Calculated properties

crystal, symmetry, measured, functional, remark, mean atomic volume [Å³ per atom]
As₂CuHf₆, No. 189, -, r2SCAN, -, 18.9
ScV2B6, P6/mmm, -, r2SCAN+D3(BJ)-ATM, -, 8.3
In3Al6BC2, C2/m, -, SevenNet-l3i5 (machine-learned potential), -, 17.7
S₂Sb₆Se₄Te₃, No. 2, -, r2SCAN+D3(BJ), -, 28.3
Mn₃SiTa₂, No. 194, -, r2SCAN, doubtful, 13.3
Hf4IrAuSi4, P4/m, -, r2SCAN, -, 16.4
Al₂CuPtTi₂, No. 187, -, PET-OMAD-S (machine-learned potential), -, 14.7
CaZnO2, Pnma, -, HSE06, -, 12.0
I₆MnRb₂, No. 225, -, MS0, -, 41.7
Cs₃F₆Ga, No. 148, Cs3F6Ga (Fm-3m): volume 21.08 Å³/atom (diffraction), HSE06, -, 21.2
heazlewoodite (nickel subsulphide), -, volume 13.50 Å³/atom (diffraction), r2SCAN, -, 13.1
Bi₂La₂Mg₂O, No. 139, -, MACE-MPA-0 (machine-learned potential), -, 24.9
CaGa₃Rh, No. 107, -, r2SCAN+rVV10, -, 18.8
AuLa₂Ni₃Pd₃, No. 8, -, PBEsol, -, 16.8
GaSe₆Y₃, No. 36, -, MACE-MPA-0 (machine-learned potential), -, 26.5
Sr2Ni3Pd3Sn, P1, -, r2SCAN, -, 18.5
Rb6TeSe5, P31m, -, SevenNet-0+D3(BJ) (machine-learned potential), doubtful: it relaxed to a cell whose proportions differ from the given one's by over 8%, 38.5
AuBa₂P, No. 160, -, HSE06, -, 37.6
H₆RuSr₂, No. 225, volume 12.19 Å³/atom (diffraction), r2SCAN, -, 12.2
In₃Zr, No. 139, -, r2SCAN, -, 22.4
Ga2Te4Se, C2/m, -, HSE06+D3(BJ), -, 28.1
AlCuPt₂, No. 139, -, SOGGA, -, 13.5
FeSi-type AlPd, -, -, MACE-MPA-0 (machine-learned potential), -, 14.6
CoNiV, No. 44, -, SG4, -, 10.9
AgNi₈PdSr₂, No. 187, -, r2SCAN, -, 15.4
FeGaN₂, No. 115, -, r2SCAN, -, 10.6
ordered Hf₂.₅Zr₀.₅O, No. 5, -, r2SCAN, -, 17.1
Au₂NbZn₃, No. 123, -, r2SCAN, -, 15.7
ordered FrNa₀.₂₅Li₀.₇₅Te, No. 121, -, PBEsol, -, 36.3
SrAgIn2Sn, I4mm, -, r2SCAN, -, 27.1
ordered AlAs₀.₇₅Sb₀.₂₅, No. 6, -, HSE06, -, 24.4
La₆Ru₂Zn, No. 12, -, PBEsol, -, 26.4